DFT results

monoclinic SnHgSeTe (space group Pm, #6) was studied in DFT-r2SCAN (remark: doubtful: the k-mesh, or the interpolation on it, may be too coarse), where its density of electronic states g(E) within roughly 0.2 eV on either side of the Fermi level equals 0.389 states/eV per atom. trigonal GaBSb$_2$ (space group P3m1, #156) was studied in PET-MAD-S 1.6 (machine-learned potential), where its formation enthalpy equals 0.2 eV per atom. Cu4ICl3 (space group P-43m) (-2% biaxial strain in the (111) plane) was studied in optB88-vdW, where its volume equals 21 Å^3/atom. monoclinic MgCd$_2$BeTe$_4$ (space group Cm, #8) was studied in DFT-PBE, where its calculated VBM–CBM gap equals 1.3 eV. Within PBE+D3(BJ), InN (shear strain of +0.75% between the [11-20] and [0001] directions) is found to have a softest optical mode frequency at q = 0 (negative if unstable) of 78.41 cm⁻¹. cubic ZrIr$_2$ (space group Fd-3m, #227) was studied in DFT-r2SCAN, where its volume equals 17 Å^3/atom. In experiments on it, the volume is 16.61 Å³/atom (diffraction). Within EAM (force field), orthorhombic CuAl$_3$ (space group Cmmm, #65) is found to have a polycrystalline shear modulus in the Voigt-Reuss-Hill approximation of 60.24 GPa, a Hill-averaged Young's modulus of 160.5 GPa, a VRH Poisson's ratio of 0.333, a speed of sound (longitudinal, polycrystalline) of 7.475 km s⁻¹, a polycrystalline transverse sound velocity of 3.745 km s⁻¹ and a Debye characteristic temperature from elastic data of 519.3 K. tetragonal Ba$_2$LaNbO$_6$ (space group P4/mmm, #123) was studied in DFT-PBEsol, where its formation enthalpy equals -2.8 eV per atom. Within rSCAN, CSiO4 (space group F-43m) is found to have an average electron effective mass of 0.65 m_0. rhombohedral ordered Cd$_{0.2}$Hg$_{0.2}$Zn$_{0.6}$S (space group R3m, #160) ((11-20) in-plane biaxial strain of -0.75%) was studied in DFT-PBEsol, where its cell parameter along the c axis equals 48.30 Å, its crystallographic density D$_x$ equals 5.215 g/cc, its nearest-neighbor distance averaged over all atoms equals 2.365 Å, its minimum first-shell distance around Zn equals 2.305 Å, its longest Zn–neighbour distance in the first coordination sphere equals 2.367 Å and its out-of-plane strain normal to (11-20) equals 0.780 %. tetragonal InBN$_2$ (space group P-4m2, #115) was studied in PET-OMat-S+D3(BJ) (machine-learned potential), where its bulk modulus B equals 208 GPa. Within DFT-PBEsol, CuAu-ordered InGaSb2 (space group P-4m2) is found to have a formation enthalpy of -0.1 eV per atom. Within DFT-PBE, tetragonal AgCoSn (space group I4/mmm, #139) is found to have a density of electronic states g(E) within roughly 0.2 eV on either side of the Fermi level of 0.988 states/eV per atom, a spin polarisation in the vicinity of the Fermi level of -45.19 % and a maximum local spin moment of 0.517 Bohr magnetons. Within DFT-PBEsol, rhombohedral ordered Ge$_{0.25}$Si$_{0.75}$ (space group R3m, #160) ((0001) in-plane biaxial strain of +2.4%) is found to have an out-of-plane strain normal to (0001) of -0.996 %. tetragonal PdAg$_3$ (space group I4/mmm, #139) (+3% strain applied along the [001] axis) was studied in DFT-PBE, where its density of electronic states g(E) within roughly 0.2 eV on either side of the Fermi level equals 0.299 states/eV per atom, its ⟨v$_F$⟩ equals 9.797 10⁵ m/s, its strain-induced change in total energy equals 2.487 meV atom⁻¹ and its tension-positive uniaxial stress equals 1.595 GPa. Within LAK, Ta3Zr2CrN6 (space group P3m1) is found to have a density of electronic states g(E) within roughly 0.4 eV on either side of the Fermi level of 0.322 states/eV per atom, a spin polarisation in the vicinity of the Fermi level of 12.23 % and a maximum local spin moment of 2.698 Bohr magnetons. Within SevenNet-l3i5+D3(BJ) (machine-learned potential), LaPb2TaO6 (space group R-3) is found to have a formation enthalpy of -2.4 eV per atom. tetragonal ordered CaTi$_{0.5}$Zr$_{0.5}$O$_3$ (space group P4/mcc, #124) was studied in rigid-ion Morse (force field), where its softest optical mode frequency at q = 0 (negative if unstable) equals -143.5 cm⁻¹. LaScTa2S8 (space group Cm) was studied in DFT-r2SCAN, where its volume equals 24 Å^3/atom. Within optB88-vdW, hexagonal BN (space group P-6m2, #187) ((0001) in-plane biaxial strain of +3%) is found to have a volume of 9 Å^3/atom. In experiments on unstrained BN (F-43m), the volume is 5.91 Å³/atom (diffraction). AgInS2 (space group R-3m) was studied in PET-OMat-S (machine-learned potential), where its total energy with respect to the I-42d structure equals 90.75 meV atom⁻¹. Within DFT-PBEsol, orthorhombic KYCu$_2$O$_4$ (space group Amm2, #38) is found to have a volume of 13 Å^3/atom. orthorhombic Pb$_3$HfNb$_2$O$_9$ (space group Cmmm, #65) ((100) in-plane biaxial strain of +1%) was studied in PET-MAD-S 1.6 (machine-learned potential), where its volume equals 14 Å^3/atom. Within DFT-PBEsol, MnTa2O6 (space group P42/mnm) is found to have an average electron effective mass of 1.36 m_0.